Calculated properties

gamma-indium(II) selenide, uniaxial [1-100] strain of -2% by rev-vdW-DF2 -> V/N 29.6 Å^3/atom
Cd4ZnGaN2 (P-6m2), on the lattice of Co4ZnGaN2 by MS0 -> DOS near EF (about ±0.2 eV) 0.381 states/eV per atom
VNi (P4/nmm, tetragonal) by r2SCAN-L -> calculated energy gap 0.00 eV
Sc2AlBN4 (Pm, monoclinic), lattice fixed to that of Ga2AlBN4 by DFT-LDA -> harmonic average of the effective mass of holes over crystal directions 0.903 m_0
Zr3Se5Te (R3, rhombohedral), under biaxial strain of -1.5% in the (0001) plane by GGA-PBEsol -> DOS near EF (about ±0.2 eV) 0.104 states/eV per atom
AsSb2Se4 (R-3m, rhombohedral) by rVV10 -> DOS near EF (about ±0.2 eV) 0.464 states/eV per atom
C3H9ClSi (P2_1/m, monoclinic), under biaxial strain of +3% in the (100) plane by SG4 -> effective mass of electrons 0.57 m_0
NaBa2Sr2B3N6 (Fmmm, orthorhombic) by r²SCAN -> V/N 16.4 Å^3/atom
MoCo3Si4 (R3, rhombohedral), under biaxial strain of +3% in the (10-10) plane by GGA-PBEsol (remark: doubtful: the average over energy may be far from the value at the Fermi level itself, and can even change the other way) -> DOS near EF (about ±0.2 eV) 0.763 states/eV per atom
V3B4 (Immm, orthorhombic), uniaxial [001] strain of -3% by MACE-MPA-0 (machine-learned potential) -> V/N 8.5 Å^3/atom; vs experiment: unstrained V3B4 (Immm): volume 8.52 Å³/atom (diffraction)
PdNi4 (C2/m, monoclinic) by GGA-PBEsol -> DOS near EF (about ±0.2 eV) 1.663 states/eV per atom, electron spin polarization in an energy window around EF -80.03 %, largest on-site spin moment 0.669 μ_B
Ba2LaAcO4Br2 (Amm2, orthorhombic) by B3LYP -> calculated smallest direct gap 4.792 eV, median of the optical transition energies 9.815 eV
Hf2Nb2Ge3 (R-3m) by GGA-PBEsol -> V/N 19.0 Å^3/atom
YScTi2V2Ir4 (C222, orthorhombic) by DFT-LDA -> calculated energy gap 0.00 eV
Au2AlInO4 (R-3m, rhombohedral) by r²SCAN -> modulus of rigidity (Hill average) 47.85 GPa, polycrystalline Young's modulus (Hill) 130.6 GPa, C11 215.2 GPa, C12 99.98 GPa, C13 115.7 GPa
nickeline (nickel monoarsenide), ε_biax = +3% in the (10-10) plane, all other strains zero by r²SCAN -> calculated energy gap 0.00 eV; vs experiment: unstrained NiAs (niccolite, P63/mmc): band gap 0 eV (metallic, no gap)